Simulation summary

crystal, symmetry, case, functional, result, lab value
ScGe2SbTe5, P3m1, at 2 GPa, DFT-r2SCAN, theoretical band gap 0.21 eV, -
MgHgS2, R3m, -0.8% uniaxial strain along [11-20], PET-MAD-S 1.6 (machine-learned potential), minimum optical phonon frequency ω_min at the Γ point (imaginary modes negative) 46.10 1/cm, -
hexagonal Zn3GaPAs2, P-6m2, -, PET-OMAD-S (machine-learned potential), mean atomic volume 19.5 Å3/atom, -
monoclinic YInGa4N6, Cm, (010)-plane biaxial strain: +3.6%, HSE06@PBE, theoretical direct band gap 2.057 eV, -
monoclinic AuZnP3, C2/m, uniaxial strain ε = -1.5% along [100], DFT-PBEsol, lattice constant a 5.877 angstrom; length of lattice vector b 14.75 angstrom; c-axis lattice parameter 4.614 angstrom; density ρ 6.621 g/cm3; mean nearest-neighbor separation 2.271 angstrom; shortest center-to-vertex distance in the Au coordination polyhedron 2.331 angstrom, -
orthorhombic Zr4Cu4HgGe, Cmmm, (010)-plane biaxial strain: +0.5%, DFT-PBEsol, "D(E) averaged from about 0.2 eV below to about 0.2 eV above E_F 0.794 states/eV per atom; strain energy 0.494 meV/atom; average in-plane normal stress (+ tensile, − compressive) 0.968 GPa", -
tetragonal Ba2HfZrO6, P4/mmm, 3 GPa, DFT-PBEsol, minimum optical phonon frequency ω_min at the Γ point (imaginary modes negative) 84.96 1/cm; mean high-frequency relative permittivity 4.833; long-wavelength refractive index n_∞ averaged over polarisation directions 2.199; n_e − n_o -0.001, -
monoclinic W2MoGe3Si3, Cm, -, DFT-PBEsol, enthalpy of formation -0.29 eV atom⁻¹, -
trigonal GaAl2N3, P3m1, -, DFT-PBEsol, elastic stiffness constant C33 424.3 GPa; elastic stiffness constant C44 98.01 GPa; ν_H 0.258; empirical Vickers hardness estimate 17.27 GPa; longitudinal sound velocity v_l (polycrystalline) 9.072 km/s; aggregate shear-wave velocity V_S 5.184 km/s, -
rhombohedral Rb2TeCl3Br3, R3m, uniaxial strain ε = +4.5% along [11-20], DFT-PBEsol, c-axis lattice parameter 17.89 angstrom; density ρ 3.634 g/cm3; mean nearest-neighbor separation 2.841 angstrom; shortest center-to-vertex distance in the Cl coordination polyhedron 2.539 angstrom; d_max from Cl to its first coordination shell 2.546 angstrom; mean transverse normal strain -1.202 %, -
trigonal WMoAl10, P312, -, DFT-PBEsol, mean atomic volume 15.1 Å3/atom, -
trigonal LuCuNI, P3m1, -, DFT-HSE06, theoretical direct band gap 2.614 eV, -
rhombohedral SbScSe2Te, R3m, same cell size and shape as SbGaSe2Te, PBE+D3(BJ), direction-averaged hole mass m_h (harmonic mean) 0.333 m_0, -
rhombohedral In4AlAs5, R3m, same cell size and shape as In4AlP5, DFT-PBEsol, electron effective mass 0.04 m_0, -
monoclinic Hf2TiVN4, P2/m, -, MACE-MPA-0 (machine-learned potential), enthalpy of formation -1.59 eV atom⁻¹, -
cubic In2O, Pn-3m, -, revPBE+D3(BJ), minimum optical phonon frequency ω_min at the Γ point (imaginary modes negative) -86.83 1/cm, -
KAg2PS4, I-42m, -, DFT-PBEsol, enthalpy of formation -0.50 eV atom⁻¹, -
monoclinic Ti2NbMoC4, P2/m, -, PET-MAD-S 1.6 (machine-learned potential), enthalpy of formation -0.72 eV atom⁻¹, -
B2 TiRu, Pm-3m, -, WC, D(E) averaged from about 0.2 eV below to about 0.2 eV above E_F 0.270 states/eV per atom; ⟨v_F⟩ 6.644 10⁵ m/s, -
CeAg2Ge2, I4/mmm, -, DFT-PBEsol, total magnetic moment per atom 0.15 μ_B/atom, "saturation moment per atom = 0.32 μB (in a saturating field, along a, 2 K, SQUID magnetisation at 70 kOe along [100])"
tetragonal FeNiCdPb, P4mm, -, WC, total magnetic moment per atom 0.65 μ_B/atom, -
tetragonal Ga5PAs4, I-4, (001)-plane biaxial strain: +1.5%, GW (G₀W₀@PBE), theoretical direct band gap 0.944 eV, "unstrained Ga5PAs4 (alloy, F-43m): band gap = 1.62 eV (300 K)"
cubic InPtAgGa, F-43m, -, rev-vdW-DF2, enthalpy of formation -0.05 eV atom⁻¹, -
monoclinic Mg2ZnCl6, C2/m, -, PBE+D3(BJ), enthalpy of formation -1.72 eV atom⁻¹, -